Simulation summary

molybdenum(II) iodide (MoI2) [Cmce, no. 64] | PET-OMATPES (a learned potential that was trained on r2SCAN), at its own relaxed structure and not DFT's | enthalpy of formation: -0.47 eV per atom [measured: formation enthalpy -105 kJ/mol, or -0.363 eV/atom]
C40 tantalum disilicide | revTPSS | enthalpy of formation: -0.64 eV per atom [measured: formation enthalpy -119.3 kJ/mol (hexagonal)]
post-perovskite CaPtO3 | DFT (PBE) | enthalpy of formation: -1.58 eV per atom
pentacalcium fluoride triphosphate (Ca5(PO4)3F) [P63/m, no. 176] | r2SCAN+D4 | enthalpy of formation: -3.29 eV per atom [measured: formation enthalpy -13744 kJ/mol for Ca10(PO4)6F2 (fluoroapatite, single crystal, 298 K)]
diantimony pentoxide (Sb2O5) [C2/c, no. 15] | DFT (PBE) | enthalpy of formation: -1.18 eV per atom [measured: formation enthalpy -234 kcal/mol (298 K)]
chromium carbonyl (CrC6O6) [Pnma, no. 62] | r2SCAN+D3 (remark: D3 may have made this false) | enthalpy of formation: -0.77 eV per atom
titanium trisulphide (TiS3) [P21/m, no. 11] | HSE06 hybrid DFT | enthalpy of formation: -1.08 eV per atom
Sc3CrO6 [R-3, no. 148] | PBE+D3 | enthalpy of formation: -3.22 eV per atom
zircon erbium vanadate | PBE+D3 | enthalpy of formation: -3.07 eV per atom
Pd2Ga [Pnma, no. 62] | BLYP | enthalpy of formation: -0.54 eV per atom [measured: formation enthalpy -193 kJ/mol, or -0.667 eV per atom (give or take 0.021, by high-temperature direct synthesis calorimetry)]
berndtite (tin(IV) sulfide) [P-3m1, no. 164] | DFT (PBE) | enthalpy of formation: -0.38 eV per atom [measured: formation enthalpy -153.6 kJ/mol (298 K)]
bütschliite K2Ca(CO3)2 | r2SCAN+D3 | enthalpy of formation: -2.21 eV per atom
aluminium nitride (AlN) | revTPSS | enthalpy of formation: -1.44 eV per atom [measured: formation enthalpy -318 kJ/mol (298 K, Kubaschewski thermochemical tables)]
pseudowollastonite-type strontium metasilicate | PBE0 | enthalpy of formation: -3.15 eV per atom [measured: formation enthalpy -389.8 kcal/mol (298 K)]
CdI2-type titanium(IV) telluride | vdW-DF-cx | enthalpy of formation: -0.72 eV per atom [measured: formation enthalpy -50.9 kcal/mol]
CaC2 [I4/mmm] | r2SCAN+D3 | enthalpy of formation: -0.14 eV per atom [measured: formation enthalpy -62.7 kJ/mol (298 K)]